| formula | symmetry | system | method | result | measured |
|---|---|---|---|---|---|
| thallium indium disulfide-II | R-3m | (0001) surface plane | r²SCAN+rVV10 | surface energy 0.3 J/m² | - |
| BaSrOI2 | C2/m | - | r2SCAN meta-GGA | volume 34 Å³ per atom | - |
| cubic Y6Cu16Al7 | Fm-3m | H interstitial defect (H_i) | r2SCAN meta-GGA | binding energy of one added H atom 1.20 eV; volume that one added H atom takes up -3.4 Å³; change of the cell's net moment with one H atom added -0.76 μB | - |
| α-strontium manganite | P63/mmc | (10-11) surface plane | r2SCAN meta-GGA | surface energy 1.2 J/m² | - |
| orthorhombic Cu2Au2Te5Se | Pmmn | - | r2SCAN meta-GGA | volume 26 Å³ per atom | - |
| orthorhombic Na2AuAs | Cmcm | - | HSE06 hybrid DFT | calculated least direct gap 0.81 eV; calculated band gap with spin-orbit coupling 0.68 eV | - |
| KPtVS4 | P42/mnm | (001) surface | r²SCAN+rVV10 | surface energy 0.3 J/m² | - |
| orthorhombic ErScNi | Pnma | (012) surface plane, ISPIN = 1 | r2SCAN meta-GGA | surface energy 1.4 J/m² | - |
| cubic Sc3Ti13C14 | Pm-3m | - | r2SCAN meta-GGA | bulk modulus 216 GPa | - |
| rhombohedral Ba2BiTaO6 | R-3 | - | r²SCAN+rVV10 | formation energy -2.8 eV per atom | - |
| hexagonal NaHg2 | P6/mmm | - | r2SCAN meta-GGA | volume 24 Å³ per atom | volume 23.58 Å³/atom (diffraction) |
| TlV8Se14S2 | Pm | - | r2SCAN meta-GGA | density 4.65 g/cm³; energy above competing phases 30 meV/atom; cohesive energy 4.08 eV/atom; states at Fermi level 0.23 per eV per atom | - |
| cubic Fe4Co3Ir | Im-3m | - | r2SCAN meta-GGA | density 10.12 g/cm³; energy above competing phases 19 meV/atom; cohesive energy 5.19 eV/atom; states at Fermi level 0.50 per eV per atom | - |
| rhombohedral zinc hexafluorostannate | R-3 | - | r2SCAN meta-GGA | formation energy -2.7 eV per atom | - |
| La3TaS7 | P63 | - | DD-r²SCANH with spin-orbit coupling | excess of the least direct gap over the band gap by DD-r2SCANH 0.00 eV | - |
| tetragonal ZnBeTe2 | I-42d | - | r2SCAN meta-GGA | density 5.38 g/cm³; energy above competing phases 7 meV/atom; cohesive energy 2.96 eV/atom | - |